Simulation summary

## Co₂Si₂Th (space group I4/mmm), (100) face, d_slab = 8.0 Å
PBEsol results
work function: 4.13 eV

## MnTe2, (001) film, about 8 Å thick, with Cr for the outermost Mn
LDA results
work function: 5.12 eV

## hcp elemental ruthenium, (0001) face, d_slab = 4.2 Å
WC results
work function: 5.34 eV
observed: work function = 5.4 eV ((0001) face)

## Zr (zirconium), (0001)-oriented film, ~13 Å thick
PBEsol results
work function: 4.31 eV

## GeSiTi (space group F222), (110) face, d_slab = 8.5 Å
PBE results
work function: 4.01 eV

## SnHfGe2 (space group R3m), (11-20) surface, 13.0 Å film
PBE results
remark: doubtful: the cells may differ in a second way, such as a distortion that only some of them made, so their differences needn't come from the stated change
work function: 4.48 eV

## TaIrTe₄ (tantalum iridium tetratelluride) (space group Pmn2₁), 2D sheet, thickness of 2 layers
PBE+D3(BJ) results
work function: 4.32 eV

## CN₃Zr₄ (space group C2/m), (010) face, d_slab = 6.5 Å
PBEsol results
work function: 3.15 eV

## Al₂CoNi (space group P2₁), (001) face, d_slab = 13.7 Å
PBEsol results
work function: 4.53 eV

## HfN₂Ti (space group P4/mmm), (110) face, d_slab = 8.7 Å
r²SCAN results
work function: 2.09 eV

## GaSb₃Se₄Te₂, Cl substitutional on Se (Cl_Se) (site 3 of 4) in a sheet, 1/8 substitution
PBEsol+D3(BJ) results
remark: doubtful
work function: 4.51 eV

## CuSe₂Zn (space group R3m), (112̄0) face, d_slab = 7.8 Å
PBEsol results
work function: 5.57 eV

## RuNiGaAl (space group P4mm), (110) surface, 6.3 Å film
PBEsol results
work function: 4.84 eV

## B2 MgY, (110) face, d_slab = 10.8 Å
PBE results
work function: 3.57 eV

## MnS (manganese monosulfide) (space group Fm3̄m), (110) face, d_slab = 10.1 Å
PBE results
work function: 4.20 eV

## Si₄TaW (space group Cmmm), (010) face, d_slab = 15.9 Å
r²SCAN results
work function: 4.32 eV

## CoFe₄ (space group I4/mmm), (001) face, d_slab = 7.1 Å
AM05 results
work function: 3.39 eV

## InAs (indium monoarsenide), (001)-oriented film, around 14 angstroms thick, outermost arsenic swapped out for bismuth
PBEsol results
work function: 4.51 eV

## 4H-Ag (space group P63/mmc), (0001) surface, 16.5 Å film
PW91 results
work function: 4.44 eV
observed: Ag (Fm-3m): work function = 4.52 eV

## delafossite CuO₂Rh, (101̄0) face, d_slab = 5.4 Å
PW91 results
work function: 4.99 eV

## β-antimony(III,V) oxide, (001) face, d_slab = 6.5 Å
r²SCAN results
work function: 5.06 eV

## GaInTe₂, Zn substitutional on Ga (Zn_Ga) in a sheet, 1/9 substitution
PBEsol results
work function: 5.08 eV

## Co (space group Fm-3m), (110) surface, 8.6 Å film
LDA results
work function: 3.94 eV
observed: Co (fcc, Fm-3m): work function = 5 eV

## Ti (titanium) (space group P6/mmm), (0001) face, d_slab = 12.1 Å
PBEsol results
work function: 3.38 eV
observed: Ti (hcp, P63/mmc): work function = 4.45 eV ((0001) face)

## pyrite-type silicon diphosphide (space group Pa3̄), (001) face, d_slab = 8.5 Å
optB86b-vdW results
remark: doubtful
work function: 5.14 eV

## AgCdLi₂, (110)-oriented film, around 9 angstroms thick, outermost silver swapped out for gold
PBEsol results
work function: 3.83 eV

## HfTiN (space group Pmn21), (100) surface, 6.3 Å film
PBE results
work function: 3.26 eV

## SiSn (space group I4̄m2), (100) face, d_slab = 13.4 Å
PBE results
work function: 4.19 eV

## CsSeO4 (space group I41/amd), (001) surface, 14.6 Å film
r²SCAN results
work function: 7.66 eV

## CNNbTa (space group R3m), (112̄0) face, d_slab = 4.7 Å
PBE results
work function: 4.11 eV

## VS₂ (vanadium(IV) sulfide) (space group R3̄m), 2D sheet, thickness of 2 layers
r²SCAN results
work function: 5.61 eV

## CuSn₄ (space group Ccce), (110) face, d_slab = 11.4 Å
AM05 results
work function: 4.01 eV